First-principles data

| Compound | Space group | experiment | Functional | Remark | Result |
|---|---|---|---|---|---|
| Sc2PdAg | Fm-3m | - | r2SCAN | metallic, and in good metals electrons carry most of the heat | electronic thermal conductivity by Wiedemann Franz at 300 K 40 W/(m K); bulk over shear modulus 3.20; longitudinal sound speed 4.71 km/s; transverse sound speed 2.21 km/s; mean sound speed 2.49 km/s; Debye temperature 279 K; minimum lattice thermal conductivity 0.72 W/(m K) |
| FeSi-type ruthenium monosilicide | - | - | r2SCAN shifted to the HSE06 gap | - | refractive index at long wavelengths 5.21; electronic permittivity 27.1; refractive index at 589 nm 4.90; onset of direct absorption at 1 per μm 0.83 eV; theoretical onset above band gap 0.09 eV; onset of direct absorption at 10 per μm 0.83 eV |
| tetragonal tungsten bronze Ta4TiBa3O15 | P4/mbm, tetragonal | - | r2SCAN | - | quadrupole coupling size (Ta) 650 MHz; highest NQR line (Ta) 139 MHz |
| MnNiNaTe3 | P2_1/m, monoclinic | - | r2SCAN | - | states at the Fermi level per eV per atom of its element (Ni 3d) 0.68; states at the Fermi level per eV per atom of its element (Mn 3d) 0.22; states at the Fermi level per eV per atom of its element (Te 5s) 0.009; states at the Fermi level per eV per atom of its element (Te 5p) 0.50 |
| BiSr6Sb2As | P2_1/c, monoclinic | - | r2SCAN+rVV10 | - | energy of formation -1.18 eV per atom |
| ScZnIn2 | Cmcm | - | r2SCAN | - | reflectance (450 nm) 55 %; reflectance (550 nm) 65 %; reflectance (633 nm) 66 %; reflectance (650 nm) 65 % |
| AuPd6Co | P4/mmm, tetragonal | - | r2SCAN | - | energy of formation -0.03 eV per atom |
| Y4MgNi | F-43m | - | r2SCAN | - | quadrupole coupling size (Ni) 29.3 MHz; highest NQR line (Ni) 14.7 MHz |
| TiTa4Mo | C2/m | - | r2SCAN | - | elastic constant (C11) 290 GPa; elastic constant (C12) 156 GPa; elastic constant (C13) 148 GPa; elastic constant (C22) 296 GPa; elastic constant (C23) 141 GPa; elastic constant (C33) 271 GPa |
| TlWP2O8 | P-1, triclinic | - | r2SCAN+U | - | nearest neighbours (P–O) 1.48 Å; nearest neighbours (W–O) 1.92 Å; nearest neighbours (Tl–O) 3.00 Å |
| BaAgScS3 | Pnma | - | HSE06 | - | theoretical least direct gap 1.88 eV; theoretical band gap with spin-orbit coupling 1.88 eV |
| NbVWMo2 | P21/m | - | r2SCAN | - | electrons per atom (filled shells, Mo 4d) 5.2; band centre from the Fermi level (filled shells, Mo 4d) -2.43 eV |
| CsVO3 | Pbcm | bulk modulus 62.9 GPa (single crystal, isothermal, linear P-V fit, single-crystal XRD) | r2SCAN | - | gap slope with pressure 10.4 meV/GPa; theoretical gap slope with log volume -0.23 eV; theoretical least direct gap slope with log volume -0.06 eV; hydrostatic bulk modulus 22.1 GPa |
| Rh2PtAl | Cmmm | - | r2SCAN | - | resistivity times mean free path along worst axis 8.76 ×10⁻¹⁶ Ω m² |
| AuPd2ZnO6 | Cmmm, orthorhombic | - | r2SCAN | - | elastic constant (C11) 301 GPa; elastic constant (C12) 139 GPa; elastic constant (C13) 134 GPa; elastic constant (C22) 326 GPa; elastic constant (C23) 139 GPa; elastic constant (C33) 286 GPa |
| Ir6MoV | P-6m2, hexagonal | - | r2SCAN | - | mean Bader charge (V) 1.40 e; mean Bader charge (Mo) 1.21 e; mean Bader charge (Ir) -0.43 e |
| Tl2TeBr6 | P4/mnc, tetragonal | - | r2SCAN+rVV10 | - | gap slope with pressure -88.6 meV/GPa; theoretical gap slope with log volume 1.82 eV; theoretical least direct gap slope with log volume 1.38 eV; hydrostatic bulk modulus 20.6 GPa |
| La2Cu4AgAl3 | P-4m2 | - | r2SCAN | - | electrons per atom (filled shells, La 5d) 2.3; band centre from the Fermi level (filled shells, La 5d) -2.17 eV; electrons per atom (filled shells, La 4f) 0.1; band centre from the Fermi level (filled shells, La 4f) -1.69 eV; electrons per atom (filled shells, Cu 3d) 9.7; band centre from the Fermi level (filled shells, Cu 3d) -3.20 eV |
| AgBSe2 | P-1 | - | r2SCAN+rVV10 | - | nearest neighbours (B–Se) 1.94 Å; nearest neighbours (Ag–Se) 2.51 Å; nearest neighbours (Ag–B) 2.53 Å |
| CrB4 | Pnnm | - | r2SCAN | - | absorption of a small sphere in water (400 to 700 nm) 8.6 μm²/μm³; absorption of a small sphere in water (700 to 1350 nm) 4.0 μm²/μm³ |
| Sc4SiCSb | Cmcm, orthorhombic | - | r2SCAN | - | mean Bader basin volume (Sc) 11.7 Å³; mean Bader basin volume (Si) 36.8 Å³; mean Bader basin volume (C) 15.9 Å³; mean Bader basin volume (Sb) 39.6 Å³ |
| Rh5LaSi2 | Immm, orthorhombic | - | r2SCAN | - | electrons per atom (filled shells, Si 3p) 2.6; band centre from the Fermi level (filled shells, Si 3p) -4.22 eV |
| Al4Ga2AgLa | P4/mmm, tetragonal | - | r2SCAN | - | wavelength (dip in reflectance) 570 nm; reflectance (dip in reflectance) 51 % |
| Sn5Au2Eu2 | P2_1/m, monoclinic | volume 25.04 Å³/atom (diffraction) | r2SCAN | - | volume 25.4 Å³ per atom |
| Ga4AuY5 | P4/mmm, tetragonal | - | r2SCAN | - | absorption of a small sphere in water (400 to 700 nm) 14 μm²/μm³; absorption of a small sphere in water (700 to 1350 nm) 3.8 μm²/μm³ |
| C9H8MnO6 | P2_1, monoclinic | - | r2SCAN+rVV10 | - | largest spin moment within a sphere 4.09 μB; best other order less best altermagnet -8.3 meV per magnetic atom |
| RbNaHg4 | P6/mmm | - | r2SCAN | - | nearest neighbours (Hg–Hg) 2.98 Å; nearest neighbours (Na–Hg) 3.36 Å; nearest neighbours (Rb–Hg) 3.85 Å |
| Mg5SrBr12 | C2/m, monoclinic | - | r2SCAN+rVV10 | - | volume 28.1 Å³ per atom |
| La6Rh3Sn | P21/m | - | r2SCAN | - | electrons per atom (filled shells, Sn 5s) 1.4; band centre from the Fermi level (filled shells, Sn 5s) -6.92 eV; electrons per atom (filled shells, Sn 5p) 2.9; band centre from the Fermi level (filled shells, Sn 5p) -1.47 eV |
| ordered In1.75Ga0.25Sn | C2/m, monoclinic | - | r2SCAN | - | energy of formation 0.11 eV per atom |
| Ca2AgAuSb2 | Pm | - | r2SCAN+rVV10 | - | mean Bader charge (Ca) 1.41 e; mean Bader charge (Ag) -0.53 e; mean Bader charge (Au) -1.00 e; mean Bader charge (Sb) -0.65 e |
| PtKO2 | Cmcm, orthorhombic | - | HSE06 | - | theoretical least direct gap 1.68 eV |